PBEsol run on In5GaTe2Se4, sheet, +3% biaxial strain in its plane finished: E(ε) − E(0) = 11.26 meV/atom, average in-plane stress (tensile positive) = 1.776 N/m, orientationally averaged effective hole mass (harmonic average) = 2.665 mₑ
PW91 run on antifluorite Mg2Pb (remark: without LO-TO splitting) finished: highest-frequency Γ mode without LO–TO splitting = 179 cm-1
LDA run on AsSbSTe2 (R3m, rhombohedral), 4 GPa (remark: without LO-TO splitting) finished: highest-frequency Γ mode without LO–TO splitting = 228 cm-1
EAM (force field) run on hunchunite (Au2Pb), (001) plane strained biaxially by +1% finished: volume = 21.2 Å³ per atom; vs measured: unstrained Au2Pb (Fd-3m): volume = 20.75 Å³/atom (diffraction)
PET-OMat-S (machine-learned potential) run on Mn6SnGeC2 (P4/mmm, tetragonal), (001) plane strained biaxially by -4.5%, remaining dimensions unchanged finished: E(ε) − E(0) = 71.30 meV/atom, average in-plane stress (tensile positive) = -27.25 GPa
PBEsol run on CdAs2O6 (P-31m, trigonal) finished: unit-cell parameter a = 4.880 Å, unit-cell parameter c = 4.889 Å, volumetric mass density = 5.899 g/cc, mean distance to the closest neighbouring atom = 1.902 Å, min. As–1NN distance = 1.851 Å, d_max from As to its first coordination shell = 1.851 Å; vs measured: a = 4.827, c = 4.866 Å (293 K, diffraction)
Stillinger-Weber (force field) run on Cd3HgTe4 (Pm, monoclinic), ε_[010] = +1.5%, uniaxial finished: volume = 34.1 Å³ per atom
PW91 run on Heusler LiPd2Ge (Fm-3m, cubic) finished: DOS near EF (about ±0.2 eV) = 0.448 states/eV per atom, average vF = 7.188 10⁵ m/s
revPBE run on TaZrCN (Pmm2, orthorhombic), 4 GPa finished: DOS near EF (about ±0.2 eV) = 0.771 states/eV per atom, average vF = 3.032 10⁵ m/s
r2SCAN run on Hf5ZrN6 (P2/m, monoclinic), (001) plane strained biaxially by +2%, remaining dimensions unchanged finished: DOS near EF (about ±0.4 eV) = 0.291 states/eV per atom, E(ε) − E(0) = 17.65 meV/atom, average in-plane stress (tensile positive) = 12.00 GPa
PBE run on La2Mn10Ni (I4/mmm) finished: maximum site-projected spin moment = 3.120 μ_B
r2SCAN+D3(BJ) run on In3Ga5Se6S2 (P3m1, trigonal), (0001) plane strained biaxially by +2% finished: me* = 0.14 mₑ
WC run on Bi2AlFeO6 (Cm, monoclinic), in the Bi2RuFeO6 lattice finished: magnetic moment per atom = 0.47 μB/atom
PW91 run on MgZnSi2N4 (Pc, monoclinic), +5.4% [010]/[001] shear strain finished: calculated energy band gap = 3.35 eV
HSE06@PBE run on Cd7ZnSe8 (P3m1, trigonal) finished: calculated lowest direct band-gap energy E_dir = 1.392 eV
PBEsol run on TiNbAlC (P-6m2, hexagonal), (0001) plane strained biaxially by +1% finished: lattice strain perpendicular to the (0001) planes = -0.685 %
PBE run on BaAgAs (P63/mmc), +0.75% uniaxial strain along [0001] finished: unit-cell parameter a = 4.654 Å, unit-cell parameter c = 9.162 Å, volumetric mass density = 6.185 g/cc, mean distance to the closest neighbouring atom = 2.968 Å, min. As–1NN distance = 2.687 Å, d_max from As to its first coordination shell = 2.687 Å; vs measured: unstrained BaAgAs (P63/mmc): a = 4.613, c = 8.896 Å (diffraction)
PBEsol run on Li2TaNbO6 (C2) finished: unit-cell parameter a = 5.039 Å, unit cell dimension b = 9.595 Å, unit-cell parameter c = 5.045 Å, volumetric mass density = 5.350 g/cc, mean distance to the closest neighbouring atom = 1.979 Å, interaxial angle β in the conventional cell = 102.4 degrees
LDA run on gamma-GeTe finished: volume = 25.5 Å³ per atom; vs measured: GeTe (Fm-3m): volume = 27.27 Å³/atom (diffraction)
CHGNet 0.3.0 (machine-learned potential) run on TaNbO5 (Pm, monoclinic), (010) plane strained biaxially by +2% finished: volume = 14.7 Å³ per atom
PBE run on Cs2LiSbBr6 (Amm2) finished: volume = 38.0 Å³ per atom
PBE+D3(BJ) run on CdCaAsCl (P-6m2, hexagonal) finished: formation energy = -1.09 eV/atom
PBE run on RuB4 (Pnnm, orthorhombic), ε_[100] = -2.4%, uniaxial finished: d_max from B to its first coordination shell = 2.226 Å, mean transverse normal strain = 0.794 %
PBEsol run on ScSb (Fm-3m), on the lattice of ScAs finished: calculated energy band gap = 0.00 eV
PBE+D3(BJ) run on WS2 (P63/mmc), +1.5% biaxial strain in the (0001) plane finished: E(ε) − E(0) = 6.976 meV/atom, average in-plane stress (tensile positive) = 4.303 GPa
r2SCAN run on HfTiS4 (I-4m2, tetragonal), (100) plane strained biaxially by +1.5%, remaining dimensions unchanged finished: E(ε) − E(0) = 3.888 meV/atom, average in-plane stress (tensile positive) = 2.037 GPa
HSE06@PBE run on K2TaNbO6 (R3m, rhombohedral) finished: calculated energy band gap = 3.85 eV; vs measured: KTa0.5Nb0.5O3 (alloy): band gap = 3.6 eV
PBE run on NiAs-type PtSn (P63/mmc) finished: unit-cell parameter a = 4.183 Å, unit-cell parameter c = 5.511 Å, volumetric mass density = 12.48 g/cc, mean distance to the closest neighbouring atom = 2.768 Å, min. Sn–1NN distance = 2.781 Å, d_max from Sn to its first coordination shell = 2.781 Å; vs measured: a = 4.11 Å (NiAs type), density = 13.18 g/cm³ (niggliite, nickeline group)
rSCAN run on Lu2CH2 (I-4m2, tetragonal) finished: me* = 1.46 mₑ
r2SCAN run on MoPb2 (P6222) (remark: without LO-TO splitting) finished: highest-frequency Γ mode without LO–TO splitting = 155 cm-1
PET-OMAD-S (machine-learned potential) run on Y2ScNbO7 (Cm, monoclinic), (010) plane strained biaxially by +1.2% finished: volume = 15.7 Å³ per atom
PET-OMAD-S (machine-learned potential) run on Ge3N4 (P31c), -2.4% biaxial strain in the (0001) plane finished: E(ε) − E(0) = 15.38 meV/atom, average in-plane stress (tensile positive) = -8.335 GPa